First-principles data

At the RPA@r2SCAN level, NbGeAs (space group I4mm) shows a formation energy of -0.4 eV per atom.
According to OFR2, TaZrN2 (space group Pmc21) has a formation energy of -1.2 eV per atom.
According to AM05, InAl3As3P (space group Pm) (remark: doubtful: it includes the strain energy of another functional's geometry) has a formation energy of -0.4 eV per atom.
At the mBEEF level, In3GaAs4 (space group Amm2) (remark: doubtful: it includes the strain energy of another functional's geometry) shows a formation energy of -0.3 eV per atom.
According to PET-OMat-S (machine-learned potential), TaNb5N6 (space group P-62m) has a formation energy of -1.1 eV per atom.
According to MACE-MPA-0 (machine-learned potential), Pt2Rh3Al5 (space group P4/mmm) has a formation energy of -1.0 eV per atom.
According to MACE-MPA-0 (machine-learned potential), Sc3In3GaN7 (space group R3m) has a formation energy of -0.7 eV per atom.
According to SevenNet-l3i5 (machine-learned potential), Lu4O4HF3 (space group Pm) has a formation energy of -3.5 eV per atom.
According to HSE, Ga4NAs2Sb (space group I-42m) has a formation energy of -0.3 eV per atom.
According to rev-vdW-DF2, Li2SbTe (space group Amm2) has a formation energy of -0.4 eV per atom.
At the r2SCAN+D3(BJ) level, Lu3ScC2Cl4 (space group Pm) shows a formation energy of -1.9 eV per atom.
According to DFT-LDA, InGa2BSb4 (space group Pm) (remark: doubtful: it includes the strain energy of another functional's geometry) has a formation energy of 0.2 eV per atom.
At the AM05 level, Rb2LiRhBr6 (space group P-3m1) (remark: doubtful: it includes the strain energy of another functional's geometry) shows a formation energy of -1.2 eV per atom.
At the GGA-PBEsol level, Nb3Ge (space group Pm-3m) shows a formation energy of -0.2 eV per atom.
According to HSE, Ti2TaWN4 (space group I4/mmm) has a formation energy of -1.1 eV per atom.
According to HSE, Ca2Sn3O8 (space group C2/m) has a formation energy of -2.2 eV per atom.
According to HSE, CaSiAs2 (space group I-42d) has a formation energy of -0.7 eV per atom.
According to MACE-MPA-0 (machine-learned potential), Hf3NbCN3 (space group Amm2) has a formation energy of -1.5 eV per atom.
At the r²SCAN level, BaBS3 (space group P1) shows a formation energy of -1.3 eV per atom.
At the GGA-PBEsol level, Sc2RhAu (space group P4/mmm) shows a formation energy of -0.9 eV per atom.
According to GGA-PBEsol, trititanium aluminide (space group P6_3/mmc) has a formation energy of -0.3 eV per atom. As measured, Ti3Al (P63/mmc) has a formation enthalpy of -100 kJ/mol, or -0.26 eV/atom.
According to PET-OMat-S (machine-learned potential), CaMgAgY (space group F-43m) has a formation energy of -0.1 eV per atom.
According to SevenNet-l3i5 (machine-learned potential), Cs2SrZn2S4 (space group C2/m) has a formation energy of -1.3 eV per atom.
According to r²SCAN, PtCoSi (space group P4/nmm) has a formation energy of -0.5 eV per atom.
At the r²SCAN level, IrRu3 (space group Pmmm) shows a formation energy of 0.0 eV per atom.
At the SOGGA level, Al5AsSb4 (space group Cm) shows a formation energy of -0.1 eV per atom.
At the GGA-PBEsol level, AgAu5Ga2 (space group I4/mmm) shows a formation energy of -0.1 eV per atom.
According to r²SCAN, RbY2TlTe4 (space group P-6m2) has a formation energy of -1.5 eV per atom.
According to HSE, GeSc2SeTe3 (space group R3m) (remark: doubtful: it includes the strain energy of another functional's geometry) has a formation energy of -1.1 eV per atom.
According to LAK, KCu3O2 (space group P-3m1) (remark: doubtful: it includes the strain energy of another functional's geometry) has a formation energy of -0.9 eV per atom.
At the optB88-vdW level, YAgSSe (space group R-3m) shows a formation energy of -1.4 eV per atom.
According to HSE, CsK3Ag2As2 (space group Pm) has a formation energy of -0.4 eV per atom.